We ran DFT-PBEsol on a (100) slab of ThNi (~14 Å thick, outermost Th replaced by Zr) and found that its workfunction is 3.18 eV.
We ran DFT-HSE06 on a sheet of ScGe2SbSe5 (P3m1) (2 layers) (remark: doubtful: the step to a band edge, which was taken from another method's bands, may not hold here) and found that its workfunction is 6.45 eV.
When the (010) surface of Nb2Cr2CN (P21/m) (7.6 Å film) is calculated with DFT-PBEsol (remark: doubtful), the workfunction is 4.03 eV.
When a (001) film of MoGe2 (about 8 Å thick) is calculated with DFT-PBE, the workfunction is 4.36 eV.
We ran DFT-PBE on the trigonal Ba2TiNbS6(10-10) surface (P-3m1) (17.5 Å thick layer) and found that its workfunction is 3.68 eV.
When a (110) slab of TiAl (approx. thickness: 10 Å, orientation: {100} (parent cubic basis), substitution: Ge for outermost Al) is calculated with WC, the workfunction is 3.71 eV.
When the (010) surface of ZrTiNbN3 (Imm2) (4.4 Å film) is calculated with DFT-PBEsol, the workfunction is 2.79 eV.
When the (001) surface of Cu (Fm-3m) is measured, the work function is 4.6 eV (single crystal, (001) face). We ran DFT-PBE on the (001) surface of Cu (Fm-3m) (7.1 Å film) and found that its workfunction is 4.40 eV.
We ran DFT-PBEsol on the rock-salt CdO(110) surface (10.0 Å thick layer) and found that its workfunction is 5.01 eV.
When the orthorhombic MnZnTe2(001) surface (Pnnm) (6.3 Å thick layer) is calculated with DFT (LDA), the workfunction is 4.82 eV.
As measured, NbSe2 (P63/mmc) has a work function of 5.9 eV. When an atomically thin sheet of 3R-NbSe2 (R3m) (N = 2 layers) is calculated with PBE+D3(BJ), the workfunction is 5.55 eV.
We ran DFT-r2SCAN on the (001) surface of TiGeSi (C2/c) (8.6 Å film) and found that its workfunction is 3.79 eV.